DFT results

Within HSE06, Al1 O3 Y1 (space group No. 155) (at 6 GPa) is found to have a calculated energy gap of 6.01 eV.
Within AM05, N2 O3 Zr3 (space group No. 36) (under biaxial strain of -2.25% in the (001) plane, other dimensions fixed) is found to have a calculated energy gap of 2.76 eV.
Cu2 Ga1 O4 Sc1 (space group No. 12) was studied in WC, where its calculated energy gap equals 1.32 eV.
Within PBEsol, As1 In5 N2 P2 (space group No. 119) (+2% (001) biaxial strain) is found to have a calculated energy gap of 0.00 eV.
Au1 In1 Sn3 (space group No. 9) (+0.5% (100) biaxial strain) was studied in revPBE, where its calculated energy gap equals 0.00 eV.
Within HSEsol, Hf2 N3 V1 (space group No. 71) (non-spin-polarized) is found to have a calculated energy gap of 0.00 eV.
Cs4 In1 P4 V1 (space group No. 23) (applied [010]–[100] shear of +2.25%) was studied in r2SCAN0 (remark: doubtful: the step to a band edge, which was taken from another method's bands, may not hold here), where its calculated energy gap equals 2.21 eV.
Within GW (G0W0@LDA), cubic SrTiO3 (space group No. 221) (under biaxial strain of +3% in the (001) plane, other dimensions fixed) is found to have a calculated energy gap of 3.13 eV. Experiment gives unstrained SrTiO3 (Pm-3m) a band gap of 3.2 eV (bulk).
Within PBE+D3(BJ), Ag1 Ga1 O2 (space group No. 122) (remark: doubtful: the gap is so narrow that the bands may be crossed or inverted) is found to have a calculated energy gap of 0.03 eV. When Ag1 Ga1 O2 (α, delafossite, R-3m) is measured, the band gap is 2.38 eV.
Within PBE, a 2D sheet of Br6 Cu2 Mn1 (in the Cu2ReBr6 lattice) (remark: doubtful: the gap is so narrow that the bands may be crossed or inverted) is found to have a calculated energy gap of 0.12 eV.
Mg1 O4 Sc2 (space group No. 227) was studied in rVV10, where its calculated energy gap equals 3.87 eV.
Within r2SCAN, HfO2 (space group C2/m) is found to have a calculated energy gap of 5.40 eV. Experimentally, HfO2 (monoclinic, P21/c) has a band gap of 5.8 eV.
Within GW (G0W0@LDA), HfPtS4 (space group P2/m) (+2.4% biaxial strain in the (100) plane) (remark: doubtful: the step to a band edge, which was taken from another method's bands, may not hold here) is found to have a calculated energy gap of 1.27 eV.
Within r2SCAN, Ag3 Al1 O3 (space group No. 155) is found to have a calculated energy gap of 0.00 eV.
Within revPBE, LaZrNO2 (space group Pmma) is found to have a calculated energy gap of 1.42 eV. Measurements on LaZrNO2 (Pnma) find a band gap of 2.8 eV.
Within HSE06@PBE, As1 Ca4 I5 (space group No. 139) is found to have a calculated energy gap of 2.89 eV.